Simulation summary

Compound  Symmetry  System  Functional  Result  expt.
Cu  -  (110)-oriented surface, 7.5 Å thick  EAM (force field)  specific surface energy 1.39 J/m^2  Cu (Fm-3m): mean surface energy = 1.72 J/m² (at melting point)
tetragonal CaN2 (calcium nitride)  I4/mmm, No. 139  C_N center, 25% C substitution  rSCAN  DOS within ~0.4 eV of E_F 0.349 states/eV per atom  -
monoclinic GaAlO3 (gallium aluminum oxide)  Cm, No. 8  neutral V_O center (next to 1 Al and 3 Ga), 30-site supercell  HSE06@PBE  calculated largest E_g near the Fermi energy 3.859 eV; calculated occupied-unoccupied gap 3.859 eV  GaAlO3 (alloy, R-3c): band gap = 6.45 eV (film, XPS energy-loss onset)
trigonal Pb3S2Se  P-3m1, No. 164  (10-10)-oriented surface, 7.3 Å thick  RPBE  IP 4.96 eV  -